DFT-PBEsol run on ordered Sn₀.₅Si₀.₅O₂(010) surface [Cmmm], film thickness 12.9 Å finished: VBM depth below vacuum = 7.32 eV
DFT-HSE06 run on rock-salt PbSe [Fm-3m], (001) surface, 15.6 Å film finished: VBM depth below vacuum = 4.83 eV
DFT (LDA) run on InGaAl2N4 [Cm], (010) surface, 6.5 Å film finished: VBM depth below vacuum = 5.86 eV
DFT-PBEsol run on cubic Cs₂SnBr₆(111) surface, film thickness 12.5 Å finished: VBM depth below vacuum = 6.27 eV
PBE+D3 run on BAlP₂(112̄0) surface [R3m], film thickness 7.0 Å finished: VBM depth below vacuum = 5.37 eV
DFT (LDA) run on Ba₂ZnO₃(001) surface [C2/c], film thickness 6.2 Å finished: VBM depth below vacuum = 3.73 eV
optB88-vdW run on CuPt-ordered Ga2AsSb [R3m], (11-20) surface, 8.5 Å film finished: VBM depth below vacuum = 4.80 eV
DFT-PBE run on alpha-cristobalite-like CO₂(101) surface, film thickness 9.9 Å finished: VBM depth below vacuum = 9.41 eV
DFT (LDA) run on ZrO₂(010) surface [Pca2₁], film thickness 5.1 Å finished: VBM depth below vacuum = 7.36 eV
PBE+D3(BJ) run on Ca₂SbBr(112̄0) surface [P6̄m2], film thickness 7.9 Å finished: VBM depth below vacuum = 3.85 eV
DFT (LDA) run on AlBN₂(112̄0) surface [P3m1], film thickness 5.7 Å finished: VBM depth below vacuum = 5.39 eV
PBE0@PBE run on wurtzite AlN(101̄0) surface, film thickness 10.8 Å finished: VBM depth below vacuum = 6.97 eV; vs lab value: AlN (P63mc): ionisation energy 9.5 eV (air-exposed epitaxial film, unchanged after sputter and anneal, synchrotron ARUPS)
PW91 run on cubic ZnTe(110) surface, film thickness 19.3 Å finished: VBM depth below vacuum = 5.14 eV; vs lab value: ionisation energy 5.75 eV ((110) face)
r2SCAN+D3(BJ) run on Sb₆SSe₄Te₄ [Cm], sheet, layer number N = 1 (remark: doubtful) finished: VBM depth below vacuum = 5.39 eV
DFT-PBEsol run on Bi₂Te₂S [R3m], sheet, 2 layers thick (remark: doubtful) finished: VBM depth below vacuum = 4.71 eV
HSE03 run on CaMg₂I₆ [C2/m], sheet, 2 layers thick finished: VBM depth below vacuum = 6.93 eV